Calculated properties

r²SCAN gives tetragonal CaMgHf2P4 (P4/mmm, No. 123) (under +2.25% shear between [110] and [001]) a strain-induced change in total energy of 1.571 meV/atom and a tangential stress of 1.169 GPa.

GGA-PBE gives rhombohedral Pb4SnS4Se (R3m, No. 160) (-2.4% (11-20) biaxial strain) a lattice parameter a of 4.199 angstrom, a cell length c of 50.88 angstrom, a density of 7.255 g/cm^3, a ⟨dNN⟩ of 2.919 angstrom, a minimum first-shell distance around Se of 3.019 angstrom and a maximum first-shell Se–neighbour separation r_max of 3.071 angstrom.

GGA-PBE gives monoclinic NaCrSe2 (C2/m, No. 12) (remark: not the ground state) a volume per atom of 21.0 A^3/atom. Experimentally, NaCrSe2 (R-3m) has a volume of 20.50 Å³/atom (300 K, diffraction).

rev-vdW-DF2 predicts that SbAlO3 (P4mm) has a harmonic average of the effective mass of holes over crystal directions of 0.449 mₑ.

GGA-PBEsol gives half-Heusler DyPtBi (+1.2% (001) biaxial strain) a volume per atom of 25.0 A^3/atom.

GGA-PBE gives orthorhombic InGaO2 (Cmmm, No. 65) a volume per atom of 19.2 A^3/atom.

GGA-PBEsol gives NaFeNb2O6 (P4/mmm) a mean density of states in a window of roughly ±0.2 eV centred on EF of 0.604 states/eV per atom, a degree of spin polarisation around EF of -72.58 % and a largest single-site spin moment (m_max) of 3.170 μB.

TPSS gives InGa4AlSb6 (Cm) (remark: doubtful: the gap is so narrow that the bands may be crossed or inverted) a computed VBM–CBM gap of 0.04 eV.

MACE-MPA-0 (machine-learned potential) predicts that tetragonal Mg2HgZnO4 (P4/mmm, No. 123) (+0.5% (100) biaxial strain) has a strain-induced change in total energy of 0.229 meV/atom and a mean in-plane stress (negative in compression) of 0.635 GPa.

GGA-PBEsol gives monoclinic KNaH4N2 (Pm, No. 6) (remark: doubtful) a harmonic average of the effective mass of holes over crystal directions of 1.134 mₑ.

MACE-MPA-0+D3(BJ) (machine-learned potential) gives monoclinic CdSnO3 (cadmium metastannate) (C2/m, No. 12) (remark: without LO-TO splitting) an ω_max(Γ) of 686 cm^-1.

GGA-PBE gives rhombohedral Cd2SnGeO6 (R3, No. 146) a ΔEf of -1.36 eV per atom.

r²SCAN predicts that hexagonal NbMoCu6 (P-6m2, No. 187) (external pressure of 8 GPa) has a mean density of states in a window of roughly ±0.2 eV centred on EF of 0.810 states/eV per atom.

GGA-PBE gives NaCl-type tin antimonide (+2% axial strain in the [111] direction) a lattice parameter a of 6.190 angstrom, a density of 6.737 g/cm^3, a ⟨dNN⟩ of 3.095 angstrom, a minimum first-shell distance around Sn of 3.095 angstrom and a maximum first-shell Sn–neighbour separation r_max of 3.095 angstrom. In the lab, unstrained SnSb (B1, Fm-3m) shows a density of 6.94 g/cm³. In the lab, unstrained SnSb (Fm-3m) shows a = 6.13 Å (diffraction).

r²SCAN predicts that monoclinic AlIn3N4 (Cm, No. 8) (-1.5% (010) biaxial strain) has a maximum first-shell N–neighbour separation r_max of 2.208 angstrom and a perpendicular strain ε⊥ along the (010) normal of 1.343 %.

GGA-PBE gives cubic RbNbF3 (Pm-3m, No. 221) (uniaxial strain ∥ [110]: +2.4%, transverse dimensions constant) a ⟨dNN⟩ of 2.369 angstrom, a minimum first-shell distance around Rb of 3.080 angstrom and a maximum first-shell Rb–neighbour separation r_max of 3.154 angstrom.

GGA-PBE predicts that thortveitite-type yttrium disilicate (remark: doubtful) has a harmonic average of the effective mass of holes over crystal directions of 2.598 mₑ.

GLLB-SC gives trigonal Pb2SbBr (P3m1, No. 156) (+1.5% (0001) biaxial strain, out-of-plane dimension fixed) a computed direct band gap of 0.969 eV.

DFT-LDA gives trigonal In3GaS4 (P3m1, No. 156) (in the unit cell of In3GaSe4) (remark: doubtful: the gap is so narrow that the bands may be inverted) a me* of 0.13 mₑ.

PET-OMAD-S+D3(BJ) (machine-learned potential) predicts that monoclinic BiSbSeTe2 (C2/m, No. 12) (C2/m site ordering, fraction of unlike pairs = 56%) has a volume per atom of 28.9 A^3/atom.

SevenNet-0 (machine-learned potential) predicts that SiGe5N8 (Pm) has a ΔEf of -0.28 eV per atom.

MACE-MPA-0+D3(BJ) (machine-learned potential) predicts that rhombohedral GaAl3O6 (R32, No. 155) (R32 site ordering, fraction of unlike pairs = 38%) has a volume per atom of 8.9 A^3/atom.

GGA-PBE gives In2O3 (Pbca) (-1.5% biaxial strain in the (001) plane) a volume per atom of 12.9 A^3/atom. Experiment gives unstrained In2O3 (R-3c) a volume of 12.61 Å³/atom (diffraction).

rVV10 predicts that tetragonal HfZr3O8 (I-42m, No. 121) (external pressure of 6 GPa) (remark: doubtful) has a harmonic average of the effective mass of holes over crystal directions of 1.172 mₑ.